Computed values

In the lab, PdMn (P4/mmm) shows a volume of 14.84 Å³/atom (diffraction). We ran DFT-PBEsol on L10 PdMn (remark: not the ground state) and found that its volume is 14 Å³/atom.
We ran DFT-r2SCAN on tetragonal VTaN2 (space group No. 123) and found that its net moment is 0.5 μB/atom.
When Na2CO3 (space group C2/m) (+1.5% biaxial strain in the (001) plane, other dimensions held) is calculated with PBEsol+D3(BJ) (remark: doubtful), the hole mass (harmonic mean over directions) is 3.014 m_e.
We ran DFT-PBEsol on rhombohedral ordered Cd0.6Zn0.4S0.6Se0.4 (space group No. 160) ([1-100] axis strained uniaxially by -1.5%) and found that its mean transverse strain is 0.511 %.
In the lab, WO2 (P21/c) shows a formation enthalpy of -138.8 kcal/mol. We ran DFT-r2SCAN on monoclinic WO2 (tungsten dioxide) (space group No. 14) (remark: doubtful: it includes the strain energy of another functional's geometry) and found that its energy of formation is -1.8 eV/atom.
We ran PET-OMat-S (machine-learned potential) on tetragonal Mn2Ga2Ca4O11 (space group No. 123) (remark: not the ground state; without LO-TO splitting) and found that its top optical phonon is 876 cm-1.
We ran PET-OMAD-S (machine-learned potential) on SrPbTi2O6 (space group P4/mmm) and found that its volume is 12 Å³/atom.
We ran SevenNet-l3i5+D3(BJ) (machine-learned potential) on α-VNaO2 (+3% isotropic strain within the (001) plane) (remark: not the ground state; without LO-TO splitting) and found that its top optical phonon is 492 cm-1.
When trigonal Ti2CN (space group No. 156) ([0001] axis strained uniaxially by -2.4%) is calculated with DFT-PBE, the mean transverse strain is 0.541 %.
When Zr12MnCoTe4 (space group P-62m) (+3% biaxial strain in the (0001) plane) is calculated with DFT (LDA), the density of states within about 0.4 eV of the Fermi level is 0.776 states/eV per atom, the energy relative to the unstrained cell is 25.38 meV/atom and the mean in-plane stress, positive in tension is 6.655 GPa.
We ran DFT-PBEsol on 4H-silicon carbide (space group No. 186) and found that its energy relative to the R3m structure is -0.48 meV/atom.
Experimentally, Zn (hcp, P63/mmc) has a highest zone-centre phonon of 4.57 THz (80 K, Γ3+ mode). We ran DFT-PBE on hexagonal Zn (zinc) (space group No. 191) (remark: without LO-TO splitting) and found that its top optical phonon is 182 cm-1.
When monoclinic Ni3Te2 (space group No. 11) (+0.5% isotropic strain within the (001) plane) is calculated with rSCAN, the density of states within about 0.2 eV of the Fermi level is 0.765 states/eV per atom.
We ran vdW-DF-cx on trigonal ordered Sn0.25Ge0.75 (space group No. 156) ((11-20) biaxial strain, ε_∥ = +1.5%, ε_⊥ = 0) and found that its density of states within about 0.2 eV of the Fermi level is 0.078 states/eV per atom, its energy relative to the unstrained cell is 4.672 meV/atom and its mean in-plane stress, positive in tension is 1.750 GPa.
We ran MACE-MPA-0+D3(BJ) (machine-learned potential) on rutile tin dioxide (space group No. 136) (at a pressure of 8 GPa) and found that its lowest optical phonon at the zone centre (negative if imaginary) is 49.65 cm⁻¹.
When orthorhombic WNb (space group No. 65) (at a pressure of 3 GPa) is calculated with PET-OMat-S (machine-learned potential) (remark: without LO-TO splitting), the top optical phonon is 226 cm-1.